Calculated properties

Within r2SCAN+U, monoclinic Sr2Ti6O13 [C2/m] is found to have a magnetization M of 0.00 Bohr magnetons per atom. Within r²SCAN, tetragonal CdSiN2 [I-42d] is found to have a magnetization M of 0.00 Bohr magnetons per atom. Within r²SCAN, a (11-2) slab of monoclinic Gd5Ru2O12 [C2/m] is found to have a surface formation energy of 1.03 J/m2. Ag2CdSiSe4 [I-42m] was studied in r2SCAN+rVV10, where its V/N equals 25.3 A^3/atom. cation-ordered wurtzite Zn3WN4 was studied in HSE, where its calculated direct gap Eg^dir equals 4.08 eV and its calculated electronic band gap Eg with SOC included equals 3.85 eV. Experiment gives Zn3WN4 (Pmn21) a band gap of 4.0 eV (powder, diffuse reflectance). Within r²SCAN, monoclinic Sr3Pt3Si [C2/m] is found to have a formation energy of -0.93 eV atom⁻¹. tetragonal CuBe2GaTe4 [I-42m] was studied in phonons at Γ and the response to a field (r2SCAN), where its static relative permittivity supplied to AMSET equals 10.3 and its effective PO phonon energy ħω_PO equals 35 meV. rhombohedral Ti4Ni3 [R-3] was studied in r2SCAN, from the Fermi surface, where its average plasma frequency ωp equals 2.07 eV. Within r2SCAN+U, hexagonal Ba2CrNbO6 [P63/mmc] is found to have a frequency shift per unit pressure of the highest Gamma-point phonon of 6.85 cm⁻¹ per GPa, a −∂ln ω/∂ln V of the highest-frequency phonon at Γ of 1.27, a pressure derivative of the highest Raman-active phonon frequency of 5.67 cm⁻¹ per GPa, a smallest zone-centre mode Grüneisen parameter γi (ω > 50 cm⁻¹) of 0.42, a bulk modulus from hydrostatic compression of 149 GPa and a frequency of the highest optical mode at q = 0 neglecting LO–TO splitting of 805 cm-1. 1T-ZrTe2 [P-3m1] was studied in r2SCAN+D4, where its shear modulus of elasticity equals 18 GPa and its E-modulus equals 44 GPa. rhombohedral Mg2Ni3Zn [R-3m] was studied in r²SCAN, where its bandwidth of hyperbolic dispersion equals 0.00 eV, its CIE 1976 a,b chroma equals 17, its lightness in CIE L*a*b* colour space equals 82, its a* (CIE 1976 L*a*b*) equals 2, its color coordinate b* equals 17 and its minimum principal-axis plasma energy ħω_p,min equals 3.94 eV. Within r²SCAN, rhombohedral Fe3Co4Si [R-3m] is found to have a V/N of 11.2 A^3/atom. Within HSE, Tl2AlF5 [P4/mmm] is found to have a calculated VBM–CBM gap of 4.91 eV. Within r2SCAN+rVV10, hexagonal Th5CoSb3 [P63/mcm] is found to have a bandwidth of hyperbolic dispersion of 0.00 eV, a CIE 1976 a,b chroma of 4, a lightness in CIE L*a*b* colour space of 76, an a* (CIE 1976 L*a*b*) of 0.00, a color coordinate b* of 4 and a minimum principal-axis plasma energy ħω_p,min of 1.60 eV. tetragonal Cs3Cd2F7 [I4/mmm] was studied in optB86b-vdW, where its formation energy equals -2.64 eV atom⁻¹. A (110) slab of orthorhombic PaVO5 [Pbcm] was studied in r²SCAN, where its surface formation energy equals 0.97 J/m2. Within r2SCAN, for one domain at 0 K, orthorhombic LaBiAl2O6 [Imm2] is found to have a magnitude of the longitudinal piezoelectric coefficient d33 along c of 10.1 pC/N. Within DD-r2SCANH with spin-orbit coupling, BaSi4O9 [P-6c2] is found to have a DD-r2SCANH minimum direct gap minus fundamental gap of 0.22 eV. FeB-type HfSi was studied in first-order quasi-harmonic phonons in HSE06 (with r2SCAN's k-mesh correction), where its HSE06 equilibrium volume at 300 K with phonon contributions equals 17.13 A^3/atom and its absolute ratio of negative- to positive-Grüneisen mode contributions to thermal expansion at 300 K (HSE06) equals 0.00 %. In the lab, it shows a volume of 16.97 Å³/atom (diffraction). Within r²SCAN, tetragonal NdFe2Ge2 [I4/mmm] is found to have a V/N of 17.6 A^3/atom. tetragonal Na2HgGeTe4 [I-42m] was studied in r²SCAN, where its bulk modulus equals 22 GPa. Within r²SCAN, a (10-1) slab of monoclinic Sc3AsTe2 [C2/m] is found to have an E_vac − EF of 3.42 eV. orthorhombic ZrAl2 [Cmmm] was studied in r²SCAN, where its crystal density equals 4.48 g cm⁻³, its energy relative to competing phases equals 52 meV per atom, its cohesion energy equals 4.85 eV atom⁻¹ and its density of states at the Fermi level equals 0.29 per eV per atom. When ZrAl2 (P63/mmc) is measured, the density is 4.561 g/cm³ (X-ray density). Within Boltzmann equation in r2SCAN, with Se's mass set to 32, tetragonal Y2SiSe [I41/amd] (temperature: 300, mass of: Se, mass: 32.0) is found to have a mean relative phonon linewidth at 300 K (BTE, r2SCAN, one element's mass changed) of 0.65 %, a wave-like tunneling fraction of the lattice thermal conductivity at 300 K from the Boltzmann transport equation in r2SCAN with the mass of one element altered of 0.89 %, a four-phonon contribution to the total scattering rate of heat-carrying phonons at 300 K with one element's mass modified (BTE, r2SCAN) of 6.7 % and a mean free path above which phonons carry half of the heat at 300 K (Boltzmann transport equation, r²SCAN, altered mass for one element) of 70.0 nm. Pr2CuSi2 [C2/m] was studied in r²SCAN (remark: 4f moments left out), where its maximum local magnetic moment equals 0.06 μ_B, its saturation magnetization equals 0.00 T and its abs(P(EF)) equals 0.00 %. Within r²SCAN, Zr3TlN [Pm-3m] is found to have a V/N of 18.4 A^3/atom. monoclinic InGa2Sb3 [Cc] was studied in r2SCAN's bands fitted to HSE06's (with spin-orbit coupling), where its SOC-included HSE06 gap of the input bands equals 0.40 eV. Within r2SCANh, tetragonal Ag2MgSiS4 [I-42m] is found to have a high-frequency dielectric constant of 4.99, a wavenumber of the lowest optical phonon at the Γ point of 52 cm-1 and a highest phonon frequency at Γ with the non-analytical term correction of 554 cm-1. A (0001) slab of hexagonal Pr2Ga2I [P63/mmc] was studied in r2SCAN+rVV10, where its E_vac − EF equals 3.40 eV. orthorhombic SrBi2Nb2O9 [Cmc21] was studied in HSE, where its formation energy equals -2.32 eV atom⁻¹. Within r²SCAN, cubic Zr4Rh7Ge6 [Im-3m] is found to have a λ⟨ω²⟩ (r2SCAN, with any SOC correction) of 129 meV² and an ω_log of 17.0 meV. Within HSEsol, triclinic CuHgMn2O6 [P-1] (remark: the magnetic order is undecided) is found to have a maximum local magnetic moment of 2.57 μ_B, a saturation magnetization of 0.00 T and an energy advantage of parallel spin alignment over the best alternative arrangement of 0.0 meV per magnetic atom.